Simulation summary

At the r2SCAN meta-GGA level, TaV₂C₂ [R-3m, No. 166] shows a lattice constant a of 3.023 angstrom, a c of 21.04 angstrom, a ρ of 9.180 g/cm³, an avg. NN distance rNN of 2.065 angstrom, a minimum first-shell distance around V of 2.026 angstrom and a maximum distance from V to its first-shell neighbors of 2.026 angstrom.
Measurements on unstrained Hf2InC (P63/mmc) find a = 3.31 Å (powder, X-ray diffraction) and a density of 11.57 g/cm³ (theoretical density from lattice parameters). At the r2SCAN meta-GGA level, Hf2InC MAX phase [P63/mmc] (-2% uniaxial strain along [1-100]) shows a lattice constant a of 3.264 angstrom, a c of 14.84 angstrom, a ρ of 11.60 g/cm³, an avg. NN distance rNN of 2.460 angstrom, a minimum first-shell distance around C of 2.237 angstrom and a maximum distance from C to its first-shell neighbors of 2.263 angstrom.